{"compound": "ordered In₀.₅Al₀.₅N", "space_group": "P3m1, trigonal", "method": "Boltzmann equation in r2SCAN", "share of the lattice thermal conductivity that is tunnelling between modes at 300 K by the Boltzmann equation in r2SCAN [%]": 0.00, "ratio of the best direction's lattice thermal conductivity to the worst's at 300 K by the Boltzmann equation in r2SCAN": 1.45, "lattice thermal conductivity in its worst direction at 300 K by the Boltzmann equation in r2SCAN [W/(m K)]": 68.02, "mean width of the phonons, as a share of their frequency, at 300 K by the Boltzmann equation in r2SCAN [%]": 0.40, "mean lattice thermal conductivity at 300 K by the Boltzmann equation in r2SCAN [W/(m K)]": 88.52, "mean lattice thermal conductivity in r2SCAN at 300 K in grains of 20 nm [W/(m K)]": 13.5}
{"compound": "Heusler TiFe₂Si", "method": "r2SCAN", "magnetic moment [μB/atom]": 0.00}
{"compound": "beta-HgO₂", "experimental value": "volume = 14.62 Å³/atom (diffraction)", "method": "HSE06", "volume [Å³/atom]": 15.9}
{"compound": "SrBi2O6", "space_group": "P-31m", "method": "HSE06, on the structure from r2SCAN, of the electrons alone, at long wavelengths", "birefringence in HSE06": 0.310, "refractive index in HSE06": 1.960}
{"compound": "SiAs₄Se₈", "space_group": "F4̄3m, cubic", "method": "r2SCAN+rVV10", "shear modulus [GPa]": 8, "Young's modulus [GPa]": 23}
{"compound": "Pd3P", "space_group": "Pnma", "method": "PBEsol", "lowest optical vibration at Γ [cm⁻¹]": 31, "highest vibration at Γ, without the longitudinal shift [cm⁻¹]": 418, "root-mean-square frequency of the vibrations [cm⁻¹]": 202.1}
{"compound": "SmSrBaSbO₆", "space_group": "F4̄3m, cubic", "method": "HSE06", "remark": "4f levels left out", "calculated band gap [eV]": 5.45}
{"compound": "Al₅Sc₃O₁₂", "space_group": "Ia3̄d, cubic", "system": "temperature: 300", "method": "Boltzmann equation in PET-MAD, on a structure that the potential relaxed and DFT didn't", "share of the lattice thermal conductivity that is tunnelling between modes at 300 K by the Boltzmann equation in a learned potential [%]": 26.16, "share of the heat-carrying phonons' scattering that is by four-phonon collisions at 300 K by the Boltzmann equation in a learned potential [%]": 3.8, "free path beyond which half of the heat is carried at 300 K by the Boltzmann equation in a learned potential [nm]": 49.1, "lattice thermal conductivity along a at 300 K by the Boltzmann equation in a learned potential [W/(m K)]": 6.15, "lattice thermal conductivity along b at 300 K by the Boltzmann equation in a learned potential [W/(m K)]": 6.15, "lattice thermal conductivity along c at 300 K by the Boltzmann equation in a learned potential [W/(m K)]": 6.15}
{"compound": "Mn₃Cd₂O₈", "space_group": "C2/m, monoclinic", "system": "gap: HSE06, wavelength: 193, period: 100, width: 30, height: 150", "method": "an index that was given by hand", "remark": "with an index that was given by hand", "wire-grid extinction ratio at 193 nm [dB]": 28.3, "wire-grid transmittance at 193 nm [%]": 30, "film's refractive index n at 193 nm": 2.70, "film's extinction coefficient k at 193 nm": 2.38}
{"compound": "AlHf₂C MAX phase", "method": "r2SCAN, from the optical spectrum", "plasma energy of the free electrons [eV]": 4.32}
{"compound": "VMnLiO₄", "space_group": "Cmcm, orthorhombic", "method": "Boltzmann equation in r2SCAN+U", "remark": "without scattering by spins", "ratio of the lattice thermal conductivity in r2SCAN+U at 300 K in the best direction to that in the worst": 1.24, "lattice thermal conductivity in r2SCAN+U at 300 K in the worst direction [W/(m K)]": 5.55, "mean lattice thermal conductivity at 300 K by the Boltzmann equation in r2SCAN+U [W/(m K)]": 6.16}
{"compound": "GaScZnO₄", "space_group": "R3m, rhombohedral", "method": "r2SCAN", "formation energy [eV/atom]": -2.58}
{"compound": "ScBiCa₂O₆", "space_group": "P2₁/c, monoclinic", "method": "HSE06", "calculated band gap [eV]": 3.73}
{"compound": "BaLaMgRuO6", "space_group": "I-4", "method": "r2SCAN", "density [g/cm³]": 6.53, "energy above competing phases [meV/atom]": 14, "cohesive energy [eV/atom]": 5.76}
{"compound": "ScMn₃Bi₄O₁₂", "space_group": "C2, monoclinic", "method": "r2SCAN", "remark": "the magnetic order is undecided", "largest atomic moment [μB]": 3.29, "magnetisation [T]": 0.55, "lead of parallel spins over the best other order [meV per magnetic atom]": 0.0}
{"compound": "MnCo₂Ge", "space_group": "Fm3̄m, cubic", "method": "r2SCAN", "bulk modulus [GPa]": 212}
{"compound": "TiSc₂N₃", "space_group": "I4/mmm, tetragonal", "method": "linear response in r2SCAN", "electron-phonon coupling λ": 0.44}
{"compound": "zinc-blende GaAs", "space_group": "F-43m", "system": "(110) surface", "experimental value": "ionisation energy = 5.48 eV (single crystal, (110) face, 1x1 surface)", "method": "r2SCAN+rVV10", "ionization potential [eV]": 5.16}
{"compound": "BeCdSe₂", "space_group": "I4̄2d, tetragonal", "method": "r2SCAN", "magnetic moment [μB/atom]": 0.00}
{"compound": "PdPtB", "space_group": "Fdd2", "system": "(111) surface", "method": "r2SCAN", "surface energy [J/m2]": 1.50}
{"compound": "(010) In₂Pt₂Sc surface", "space_group": "Pmmn, orthorhombic", "method": "r2SCAN+rVV10", "work function [eV]": 4.09}
{"compound": "BiSn₂Ga", "space_group": "I4̄2d, tetragonal", "method": "LDA", "bulk modulus [GPa]": 44}
{"compound": "InZr₄C₃", "space_group": "P6₃/mmc, hexagonal", "method": "r2SCAN", "ratio of the second-greatest to the greatest of the three principal plasma energies": 1, "share of sunlight that a flat surface absorbs [%]": 49, "transmittance of daylight through a film 10 nm thick [%]": 26, "plasmonic quality −ε1/ε2 at 633 nm": 0.00, "reflectance at 633 nm [%]": 50, "contrast of the reflectance between polarisations at 633 nm [points]": 1}
{"compound": "ordered Ga₀.₅Al₀.₅N", "space_group": "P3m1, trigonal", "method": "BSE on r2SCAN", "linear dichroism of the N K edge [Mb]": 1.61, "depth of the N K edge's first peak under the conduction band by the Bethe-Salpeter equation [eV]": -1.2}